Crystal, Space group, System, measured, Method, Result
Sr3Ga3TaSi2O14, P321, -, volume = 13.15 Å³/atom (diffraction), BLYP, volume 14.1 Å3/atom
Sr2(VO)3(SeO3)5, Pnma, -, -, LDA, spin magnetic moment of V 0.62 Bohr magnetons
scheelite-type BaWO4, I41/a, on the r2SCAN structure, -, PBE0, calculated band gap Eg 7.11 eV
Ba2BiInS5, Cmc21, on the r2SCAN+rVV10 structure, -, GLLB-SC, calculated Eg^dir 3.06 eV